MS0 run on tetragonal TaPd₆Te (P4/mmm, #123), neutral missing Te atom (VTe), supercell size: 32 atoms finished: density of states N(E) averaged over approximately EF ± 0.4 eV = 0.496 states/eV per atom
r2SCAN run on orthorhombic La₂CuO₄ (Cmce, #64), Ga replacing Cu (GaCu), 1 in every 4 substituted finished: density of states N(E) averaged over approximately EF ± 0.4 eV = 0.080 states/eV per atom
LDA run on tetragonal Mg₆VFeO₈ (P4/mmm, #123), neutral vanadium on the Mg site (site 3 of 3), supercell size: 32 atoms finished: density of states N(E) averaged over approximately EF ± 0.4 eV = 0.316 states/eV per atom, spin polarisation near the Fermi level = -2.35 %, total spin moment per cell = 15.13 μ_B, largest atomic spin magnetic moment = 3.293 μ_B
PBEsol run on tetragonal ordered Ta₀.₅Nb₀.₅W₃ (P4/mmm, #123), neutral Nb on the Ta site (NbTa), supercell size: 32 atoms finished: density of states N(E) averaged over approximately EF ± 0.4 eV = 0.410 states/eV per atom
r2SCAN run on trigonal ordered Sn₀.₂₅Ge₀.₆₈₇₅Si₀.₀₆₂₅ (P3m1, #156), neutral missing Ge atom (VGe) (site 6 of 11), supercell size: 48 atoms finished: density of states N(E) averaged over approximately EF ± 0.4 eV = 0.157 states/eV per atom
PBEsol run on tetragonal Ti₄AuGa₃ (P4/mmm, #123), Ge replacing Ga (GeGa) (site 2 of 2), 1 in every 12 substituted finished: density of states N(E) averaged over approximately EF ± 0.4 eV = 0.771 states/eV per atom
r2SCAN+rVV10 run on orthorhombic Sr₂RuCo₃Ge₄ (C222, #21), Ir replacing Co (IrCo) (site 2 of 3), 1 in every 9 substituted finished: density of states N(E) averaged over approximately EF ± 0.4 eV = 0.506 states/eV per atom
vdW-DF3-opt2 run on NiAgIn4 (P4/mmm) finished: density of states N(E) averaged over approximately EF ± 0.4 eV = 0.418 states/eV per atom
BEEF-vdW run on cubic IrCoGe₂ (Fm3̄m, #225), Si replacing Ge (SiGe), 1 in every 16 substituted (remark: doubtful: the average over energy may be far from the value at the Fermi level itself, and can even change the other way) finished: density of states N(E) averaged over approximately EF ± 0.4 eV = 0.590 states/eV per atom, spin polarisation near the Fermi level = -26.15 %
r2SCAN run on Sc4AlN3 (P63/mmc), Si substituting for Al, 16.7% Si finished: density of states N(E) averaged over approximately EF ± 0.4 eV = 0.227 states/eV per atom
r2SCAN run on monoclinic V₃SnO₈ (P2, #3) finished: density of states N(E) averaged over approximately EF ± 0.4 eV = 0.259 states/eV per atom, spin polarisation near the Fermi level = 99.74 %, largest atomic spin magnetic moment = 0.994 μ_B
WC run on tetragonal BaCa₂Mg (P4/mmm, #123), In replacing Mg (InMg), 1 in every 8 substituted finished: density of states N(E) averaged over approximately EF ± 0.4 eV = 1.128 states/eV per atom
PBEsol run on MgIr2O6 (P42/mnm) finished: density of states N(E) averaged over approximately EF ± 0.4 eV = 0.507 states/eV per atom, VRH shear modulus G = 89.75 GPa, VRH Young's modulus = 237.5 GPa, elastic stiffness coefficient c11 = 261.9 GPa, elastic stiffness coefficient c12 = 201.4 GPa, elastic stiffness coefficient c13 = 170.5 GPa
r2SCAN run on cubic V₃Al (Pm3̄n, #223), Mo replacing Al (Mo_Al), 1 in every 8 substituted finished: density of states N(E) averaged over approximately EF ± 0.4 eV = 1.204 states/eV per atom, spin polarisation near the Fermi level = -7.46 %, total spin moment per cell = 8.522 μ_B, largest atomic spin magnetic moment = 0.302 μ_B
HISS run on A15 V₃Sn finished: density of states N(E) averaged over approximately EF ± 0.4 eV = 0.715 states/eV per atom
r2SCAN run on orthorhombic Ni₁₁AsSi₄ (Ama2, #40), dopants on mutually distant sites finished: density of states N(E) averaged over approximately EF ± 0.4 eV = 0.657 states/eV per atom, E(pair) − E(isolated defects) = 0.312 eV
r2SCAN run on tetragonal Ti₄ZnAl₁₁ (P4mm, #99) finished: density of states N(E) averaged over approximately EF ± 0.4 eV = 0.337 states/eV per atom
LDA run on HfNbNiSi2 (C2/m) finished: density of states N(E) averaged over approximately EF ± 0.4 eV = 0.512 states/eV per atom
LDA run on orthorhombic LaGa₂ (Cmmm, #65), at a (112̄0) biaxial strain of -2.4% finished: density of states N(E) averaged over approximately EF ± 0.4 eV = 0.657 states/eV per atom
rVV10 run on monoclinic Hf₂TaSn₂Se₁₀ (C2/m, #12) finished: density of states N(E) averaged over approximately EF ± 0.4 eV = 0.285 states/eV per atom, VRH shear modulus G = 19.34 GPa, VRH Young's modulus = 48.86 GPa, ν_VRH = 0.263
r2SCAN run on CuAl2-type FeGe₂, Sn replacing Fe (SnFe), 1 in every 8 substituted finished: density of states N(E) averaged over approximately EF ± 0.4 eV = 0.420 states/eV per atom, spin polarisation near the Fermi level = 0.14 %, total spin moment per cell = 12.8 μ_B, largest atomic spin magnetic moment = 2.444 μ_B
PBEsol run on trigonal Ta₅VC₃ (P3m1, #156) finished: density of states N(E) averaged over approximately EF ± 0.4 eV = 0.353 states/eV per atom
HSE06 run on tetragonal KLaFe₂O₆ (P4/mmm, #123) finished: density of states N(E) averaged over approximately EF ± 0.4 eV = 0.084 states/eV per atom, spin polarisation near the Fermi level = 99.65 %, largest atomic spin magnetic moment = 3.611 μ_B
r2SCAN run on tetragonal MnNi₃ (I4/mmm, #139) (remark: not the ground state) finished: density of states N(E) averaged over approximately EF ± 0.4 eV = 0.877 states/eV per atom, largest atomic spin magnetic moment = 3.600 μ_B [observed: MnNi3 (Pm-3m): ordered moment = 3.5 μB (for Mn, neutron diffraction)]
HSE06 run on tetragonal Mg₄IrCu (P4/mmm, #123) finished: density of states N(E) averaged over approximately EF ± 0.4 eV = 0.235 states/eV per atom
HSE06 run on orthorhombic Ti₃FeN (Cmcm, #63), S replacing N (SN), 1 in every 6 substituted finished: density of states N(E) averaged over approximately EF ± 0.4 eV = 0.367 states/eV per atom
PBEsol run on tetragonal HfCoAl₅ (P4/mmm, #123) finished: density of states N(E) averaged over approximately EF ± 0.4 eV = 0.350 states/eV per atom
PBEsol run on Fe2NiZnN (P4/mmm), neutral Ni vacancy, 30-atom cell finished: density of states N(E) averaged over approximately EF ± 0.4 eV = 0.854 states/eV per atom, spin polarisation near the Fermi level = -27.44 %, total spin moment per cell = 21.03 μ_B, largest atomic spin magnetic moment = 1.718 μ_B
HSE06 run on monoclinic RuNi₄Si₁₀ (C2/m, #12), Co replacing Ni (CoNi) (site 2 of 2), 1 in every 12 substituted finished: density of states N(E) averaged over approximately EF ± 0.4 eV = 0.171 states/eV per atom
LDA run on cubic Ni₇Sn (Fm3̄m, #225), Mn replacing Ni (MnNi) (next to 12 Ni), 1 in every 28 substituted finished: density of states N(E) averaged over approximately EF ± 0.4 eV = 1.460 states/eV per atom, spin polarisation near the Fermi level = -14.51 %, largest atomic spin magnetic moment = 2.813 μ_B
PBEsol run on trigonal Zr₃PtNi₂Zn₃ (P31m, #157), neutral Zr on the Ni site (ZrNi), supercell size: 27 atoms finished: density of states N(E) averaged over approximately EF ± 0.4 eV = 0.697 states/eV per atom
SCAN run on purple plague (AuAl₂) (Fm3̄m, #225), Ge replacing Al (GeAl), 1 in every 16 substituted finished: density of states N(E) averaged over approximately EF ± 0.4 eV = 0.269 states/eV per atom